Simulation summary

Compound  Symmetry  System  expt.  Method  Remark  Result
LuIn<sub>2</sub>Al  No. 123  on the lattice of LuIn2Ga  -  DFT-PBE  doubtful: the k-mesh, or the interpolation on it, may be too coarse  density of states N(E) averaged over approximately E<sub>F</sub> ± 0.2 eV 0.456 states/eV per atom; average v<sub>F</sub> 6.580 10⁵ m/s
cubic PbZrO3  Pm-3m  -  PbZrO3 (Pbam): volume 14.27 Å³/atom (100 K, diffraction)  DFT-PBE  -  average volume per atom 14.7 Å3/atom
Sc<sub>2</sub>YAlN<sub>4</sub>  No. 123  -  -  DFT-PBEsol  -  formation energy from the elements -1.71 eV per atom
ZrCuAl<sub>4</sub>  No. 67  -  -  PET-MAD-S 1.6 (machine-learned potential)  -  average volume per atom 17.2 Å3/atom
TbPrFe<sub>2</sub>Si<sub>4</sub>  No. 71  -  -  DFT-PBE  -  average volume per atom 17.3 Å3/atom
TaNbO<sub>5</sub>  No. 31  -  -  SevenNet-l3i5 (machine-learned potential)  -  formation energy from the elements -2.69 eV per atom
Nb3Rh  Pm-3n  -  -  DFT-PBE  doubtful: it includes the strain energy of another functional's geometry  formation energy from the elements -0.28 eV per atom
ZrTiSi<sub>2</sub>  No. 47  -  -  DFT-r2SCAN  -  formation energy from the elements -0.51 eV per atom
K2NiF4  I4/mmm  -  ordered moment 2 μB (K2NiF4 type, for Ni)  vdW-DF-cx  -  largest on-site spin moment 1.685 Bohr magnetons
ThCr2Si2-type BaPd<sub>2</sub>As<sub>2</sub>  -  -  -  DFT-PBE  -  density of states N(E) averaged over approximately E<sub>F</sub> ± 0.2 eV 0.431 states/eV per atom
LiNiOS  No. 160  at 8 GPa  -  DFT-PBEsol  -  unit cell dimension a 2.982 Å; cell parameter along the c axis 15.79 Å; density 4.660 g/cm³; mean nearest-neighbor separation 2.019 Å; min. Ni–1NN distance 2.042 Å; longest Ni–X distance (X = first-shell neighbor) 2.163 Å
Ti<sub>2</sub>S<sub>3</sub>Se  No. 156  -  -  rev-vdW-DF2  -  average volume per atom 20.0 Å3/atom